Rb₃TaO₈ in I4̄2m, #121 by DFT (r2SCAN) -> average volume per atom 16.7 Å^3/atom [measured: volume 16.76 Å³/atom (diffraction)]
Na₅Mg in P6̄2m, #189 by DFT (PBEsol) -> average volume per atom 32.4 Å^3/atom